With MACE-MPA-0 (machine-learned potential), we obtain for monoclinic magnesium tin selenide (MgSn5Se6) (C2/m) an average volume per atom of 27 A^3/atom. Calculations on hexagonal B2Cl3I3 (P-6) (pressure: 1 GPa) with r2SCAN+D3(BJ) yield an average volume per atom of 31 A^3/atom. With DFT (r2SCAN), we obtain for hexagonal intermetallic Mg6ZnGa2 (P-62m) an average volume per atom of 19 A^3/atom. With DFT (r2SCAN), we obtain for monoclinic La8W2Te4SeS (C2/m) an average volume per atom of 32 A^3/atom. With MS-PBEl, we obtain for Ti2InN MAX phase an average volume per atom of 14 A^3/atom. Calculations on monoclinic intermetallic Ba2SnIn (Cm) (-4.5% axial strain in the [100] direction) with PET-MAD-S 1.6 (machine-learned potential) yield an average volume per atom of 45 A^3/atom. Calculations on orthorhombic intermetallic HfPd6Ag (Cmmm) (Cmmm-type ordering) with PET-OMat-S (machine-learned potential) yield an average volume per atom of 16 A^3/atom. With MACE-MPA-0 (machine-learned potential), we obtain for monoclinic aluminum telluride (Al5Te6) (C2/m) an average volume per atom of 26 A^3/atom. Calculations on orthorhombic butter of antimony (Ama2) with r2SCAN+D3(BJ) (remark: doubtful: it relaxed to a cell whose proportions differ from the given one's by over 8%) yield an average volume per atom of 33 A^3/atom. With PET-OMat-S (machine-learned potential), we obtain for trigonal intermetallic NiAg3InBi (P3m1) an average volume per atom of 20 A^3/atom. Calculations on orthorhombic aluminium oxide (Pnma) with hybrid DFT (HSE06) (remark: doubtful: a label or description may not fit the structure that was computed) yield an average volume per atom of 11 A^3/atom. Experiment gives Al2O3 (R-3c) a volume of 8.47 Å³/atom (diffraction). With HISS, we obtain for Ag2Au6GaSb (C2) an average volume per atom of 18 A^3/atom. Calculations on trigonal In3AlN2As2 (P3m1) with hybrid DFT (HSE06) yield an average volume per atom of 20 A^3/atom. With PET-OMAD-S (machine-learned potential), we obtain for tetragonal barium calcium selenide (BaCa3Se4) (P4/mmm) an average volume per atom of 28 A^3/atom. With PET-MAD-S 1.6 (machine-learned potential), we obtain for cubic tungsten diarsenide (Pa-3) an average volume per atom of 20 A^3/atom. Calculations on tetragonal intermetallic Ti4Mg3 (I4/mmm) with MACE-MPA-0 (machine-learned potential) yield an average volume per atom of 19 A^3/atom. Calculations on triclinic C10H10Cl2CdN6O2 (P-1) ((001) in-plane biaxial strain of +1.2%) with r2SCAN+D3(BJ) yield an average volume per atom of 11 A^3/atom. With PET-OMat-S (machine-learned potential), we obtain for tetragonal intermetallic MnPt7 (I4/mmm) an average volume per atom of 15 A^3/atom. Calculations on monoclinic Sn2Ge3O8 (C2/m) with MACE-MPA-0 (machine-learned potential) yield an average volume per atom of 15 A^3/atom. Calculations on Gd3S2F4 (I4/mmm) (-1.5% uniaxial strain along [001]) with HSEsol yield an average volume per atom of 16 A^3/atom. With DFT (LDA), we obtain for trigonal Ga4N2AsSb (P3m1) an average volume per atom of 17 A^3/atom. Calculations on tetragonal silver mercury titanium sulfide (Ag2Hg2TiS4) (I-42m) with DFT (r2SCAN) yield an average volume per atom of 23 A^3/atom. With DFT (PBEsol), we obtain for tetragonal intermetallic MgFe2Pd9 (I4/mmm) an average volume per atom of 14 A^3/atom. With CHGNet 0.3.0 (machine-learned potential), we obtain for tetragonal titanium tantalum oxide (TiTaO4) (I-4m2) an average volume per atom of 13 A^3/atom.